SnPtS2Se2, two-dimensional (2D) nanosheet / DFT-PBE / unit cell dimension a: 3.723 Å / length of lattice vector b: 6.425 Å / mean nearest-neighbour distance: 2.489 Å / z_max − z_min of the atomic positions: 2.918 Å / d_min(Se–first shell): 2.515 Å / longest Se bond length in the first coordination shell: 2.714 Å
CsCl-type CoAl / DFT-PBEsol (remark: doubtful) / Fermi-surface average of vF: 2.910 10⁵ m/s
CSi9 (space group I-4) / PET-OMat-S (machine-learned potential) / incompressibility: 99 GPa
rock-salt InN (space group Fm-3m) / GFN1-xTB (tight binding) / modulus of rigidity (Hill average): 73.60 GPa / Hill-averaged Young's modulus: 185.1 GPa / relative energy vs. the wurtzite polymorph: 126.1 meV per atom / Poisson's ratio (Hill): 0.257 / longitudinal sound speed in the polycrystalline material: 5.493 km/s / transverse sound velocity vt of the polycrystalline aggregate: 3.140 km/s
hexagonal Ni4GeSi (space group P-6), on the lattice of Pd4GeSi / DFT-PBEsol / average DOS within approximately ±0.4 eV of the Fermi level: 0.480 states/eV per atom
monoclinic SrMn2O4 (space group C2/c) / MACE-MPA-0 (machine-learned potential) / lowest ω_opt(Γ) (< 0 if imaginary): -71.45 1/cm
tetragonal Al2AsSb (space group P-4m2), -1% uniaxial strain along [100] / rVV10 / direction-averaged hole mass mh (harmonic mean): 0.183 m_e
hexagonal WReS2Se2 (space group P-6m2) / rev-vdW-DF2 / unit cell dimension a: 3.175 Å / lattice constant c: 12.95 Å / ρ_calc: 8.701 g/cm^3 / mean nearest-neighbour distance: 2.483 Å
cubic TiCo2Be (space group Fm-3m) / DFT-PBEsol (remark: doubtful) / average DOS within approximately ±0.2 eV of the Fermi level: 0.164 states/eV per atom
W / GFN1-xTB (tight binding) / cell volume per atom: 17.1 A^3/atom [lab value: volume 15.85 Å³/atom (diffraction)]
tetragonal BaMoSe4 (space group I41/a) / WC (remark: without LO-TO splitting) / top zone-centre optical mode: 358 1/cm
β-GaAlO3, +6.75% shear strain between [001] and [010] / PBE0@PBE / computed smallest direct gap: 6.093 eV [lab value: GaAlO3 (alloy, R-3c): band gap 6.45 eV (film, XPS energy-loss onset)]
cubic BiTiO3 (space group Pm-3m) / PW91 / average DOS within approximately ±0.2 eV of the Fermi level: 0.461 states/eV per atom
YScIn2N4 (space group P-1) / DFT (LDA) (remark: doubtful: it includes the strain energy of another functional's geometry) / heat of formation: -1.06 eV/atom
SnGeSi14 (space group P-42m) / PET-OMat-S (machine-learned potential) / lowest ω_opt(Γ) (< 0 if imaginary): 87.45 1/cm
pre-perovskite PbTiO3, -1% uniaxial strain along [110] / MACE-MPA-0 (machine-learned potential) / energy relative to the unstrained structure: 0.349 meV per atom / uniaxial stress σ (positive in tension): -0.721 GPa
alumotantite (AlTaO4) / MACE-MPA-0 (machine-learned potential) / heat of formation: -3.10 eV/atom
orthorhombic HFeSe2 (space group Pnnm), +2.4% biaxial strain in the (001) plane, other dimensions held / PET-OMat-S (machine-learned potential) / energy relative to the unstrained structure: 11.32 meV per atom / average in-plane normal stress (+ tensile, − compressive): 4.759 GPa
rhombohedral Mg2TiGeO6 (space group R3), -1% uniaxial strain along [0001] / DFT (LDA) (remark: doubtful) / direction-averaged hole mass mh (harmonic mean): 1.549 m_e
orthorhombic GeSi7 (space group Amm2) / HSE06@PBE / computed smallest direct gap: 1.204 eV
YScSi2O7 (space group C2/m), C2 order with 67% unlike pairs / MACE-MPA-0 (machine-learned potential) / cell volume per atom: 12.6 A^3/atom
rhombohedral BiSbSTe2 (space group R3m), +2% biaxial strain in the (0001) plane, other dimensions held / r2SCAN+D4 / direction-averaged hole mass mh (harmonic mean): 0.668 m_e / energy relative to the unstrained structure: 7.345 meV per atom / average in-plane normal stress (+ tensile, − compressive): 1.875 GPa
ZnPbSeTe (space group P3m1) / MACE-MPA-0 (machine-learned potential) (remark: doubtful: the cell is unstable against strain in DFT) / incompressibility: 23 GPa
chalcopyrite CdGeAs2 / DFT (r2SCAN) / unit cell dimension a: 5.984 Å / lattice constant c: 11.30 Å / ρ_calc: 5.494 g/cm^3 / mean nearest-neighbour distance: 2.498 Å / d_min(As–first shell): 2.447 Å / longest As bond length in the first coordination shell: 2.649 Å [lab value: a = 5.943 Å, density 5.6 g/cm³ (crystalline state)]
Li2SrTaNbO7 (space group Cmcm) / SevenNet-l3i5 (machine-learned potential) / cell volume per atom: 12.3 A^3/atom
La2WMoN6 (space group Pmm2), -1.2% uniaxial strain along [010] / DFT-PBE / longest N bond length in the first coordination shell: 2.016 Å / mean transverse strain ε_trans: 0.735 %
trigonal In2Ga3AlP6 (space group P3m1) / PET-MAD-S 1.6 (machine-learned potential) / elastic stiffness constant C44: 33.63 GPa
trigonal Cd3ZnSe4 (space group P3m1), +4.5% shear strain between [11-20] and [1-100] / DFT-PBEsol / computed band gap Eg: 0.35 eV
cubic Co (space group Fm-3m) / PBE+SOC / net spin moment: 1.64 μB/atom [lab value: saturation moment per atom 1.74 μB (fcc, saturation magnetization)]
Fe2PtPdNi8 (space group P2/m) / PET-OMat-S (machine-learned potential) / modulus of rigidity (Hill average): 82.32 GPa / Hill-averaged Young's modulus: 212.8 GPa / Poisson's ratio (Hill): 0.293 / longitudinal sound speed in the polycrystalline material: 5.210 km/s / transverse sound velocity vt of the polycrystalline aggregate: 2.821 km/s / Debye temperature from elastic wave velocities: 411.6 K
rhombohedral WMoS4 (space group R3m), -1.5% uniaxial strain along [1-100] / PBE+D3(BJ) / unit cell dimension a: 3.122 Å / lattice constant c: 36.17 Å / ρ_calc: 6.596 g/cm^3 / mean nearest-neighbour distance: 2.391 Å / d_min(W–first shell): 2.395 Å / longest W bond length in the first coordination shell: 2.408 Å
orthorhombic CaPbZr2O6 (space group Pmm2) / DFT-PBE / cell volume per atom: 14.8 A^3/atom